Simulation summary

1. ilmenite-type LiAsO3 (R-3): DFT (PBEsol) volume 10 Å³/atom; vs experimental value: volume = 9.48 Å³/atom (diffraction)